LAK gives KGdRu₂O₆ (P4/mmm, no. 123) (in the KLaRu₂O₆ lattice) a spin polarisation near the Fermi level of -93.35 %.

PET-OMat-S (machine-learned potential) predicts that Pd₃Au₂In₂ (C2/m, no. 12) has a lowest q = 0 optical phonon frequency ν_opt (minus sign if imaginary) of 56.59 cm-1.

r2SCAN meta-GGA gives Nb₆AlSn (Pm-3, no. 200) an E_form of -0.22 eV per atom.

WC gives ordered CuIn₀.₅Al₀.₅Se₂ (Ama2, no. 40) (remark: doubtful: it includes the strain energy of another functional's geometry) an E_form of -0.43 eV per atom.

DFT (PBEsol) gives YMn₂Co₂ (I4/mmm, no. 139) ((110) biaxial strain, ε_∥ = +1%, ε_⊥ = 0) (remark: doubtful) a density of states within about 0.4 eV of the Fermi energy of 0.935 states/eV per atom, a largest atomic spin magnetic moment of 2.619 μB, a strain energy of 2.462 meV per atom and an average in-plane stress (tensile positive) of 2.865 GPa.

SCAN+rVV10 predicts that MgPtSn (F-43m, no. 216) has a calculated energy gap of 0.00 eV.

HSE06 hybrid DFT predicts that TaW₂Re₄ (I4mm, no. 107) has a density of states within about 0.2 eV of the Fermi energy of 0.538 states/eV per atom.

SevenNet-l3i5 (machine-learned potential) gives BaGa₂In₂O₇ (R32, no. 155) (remark: without LO-TO splitting) a highest phonon wavenumber at q = 0 (without LO–TO splitting) of 852 cm-1.

PET-MAD-S 1.6 (machine-learned potential) gives Zr4RhCu (Cmmm) an E_form of -0.38 eV per atom.

rVV10 gives cubic TaC ((111) in-plane biaxial strain of -2.4%) a density of states within about 0.2 eV of the Fermi energy of 0.310 states/eV per atom, a ⟨v_F⟩ of 9.579 10⁵ m/s, a strain energy of 26.51 meV per atom and an average in-plane stress (tensile positive) of -15.71 GPa.

PET-MAD-S 1.6 (machine-learned potential) predicts that Ba₂GeF₈ (C2/m, no. 12) has an E_form of -3.56 eV per atom.

DFT-LDA gives C16H24Br4CuN2 (C2) (remark: doubtful) a hole eff. mass (directional harmonic avg.) of 5.575 mₑ.

BEEF-vdW gives Mn₃Ni₂ (P4/mmm, no. 123) (remark: doubtful: it includes the strain energy of another functional's geometry) an E_form of -0.02 eV per atom.

DFT (PBEsol) gives PtNi₂ (P-3m1, no. 164) (remark: doubtful) a MAE per atom (> 0 for easy axis) of 0.204 meV per atom and a K_u of 2.665 MJ/m³.

r2SCAN+D4 gives BaSrCuAsO (P-1, no. 2) a hole eff. mass (directional harmonic avg.) of 0.368 mₑ.

optB86b-vdW gives SrHg₅P₄ (P-3m1, no. 164) a density of states within about 0.2 eV of the Fermi energy of 0.267 states/eV per atom.

HSE06 hybrid DFT gives Ge2Se5 (C2/m) an E_form of -0.03 eV per atom.

MS-PBEl predicts that PtC2O4 (P21/c) has a hole eff. mass (directional harmonic avg.) of 1.748 mₑ.

Experimentally, GaN (P63mc) has a volume of 11.52 Å³/atom (diffraction). r2SCAN+rVV10 predicts that GaN (P6₃/mmc, no. 194) has a volume per atom of 15.2 Å³/atom.

DFT (PBEsol) predicts that Mn2Ga2AlIn (Cm) has an E_form of -0.07 eV per atom.

DFT (PBEsol) predicts that Ga₄B₂As₅Sb (P3m1, no. 156) has a G_VRH of 47.20 GPa, a VRH-averaged elastic modulus E of 117.5 GPa, a C11 of 140.0 GPa, a C12 of 43.20 GPa, a C13 of 36.98 GPa and a C33 of 180.6 GPa.

PET-MAD-S 1.6+D3(BJ) (machine-learned potential) gives Fr₂ZrH₆ (P-3m1, no. 164) a C44 of 10.01 GPa, a Poisson's ratio (Hill) of 0.273, a speed of sound (longitudinal, polycrystalline) of 2.311 km/s, a transverse elastic wave velocity in the polycrystal of 1.292 km/s and a Debye temperature from elastic constants of 156.8 K.

As measured, unstrained UAsTe (I4/mmm) has a saturation moment per atom of 0.43 μB (magnetization). DFT-LDA gives UAsTe (P4/nmm) (+1.5% biaxial strain in the (001) plane) a net spin moment of 0.70 μB per atom.

DFT (PBEsol) gives Ni₄Ag₅ (I4/mmm, no. 139) (in the Ni₄Cu₅ lattice) a density of states within about 0.2 eV of the Fermi energy of 0.855 states/eV per atom, a G_VRH of 129.9 GPa, a VRH-averaged elastic modulus E of 357.8 GPa, a C11 of 702.0 GPa, a C12 of 298.7 GPa and a C13 of 447.9 GPa.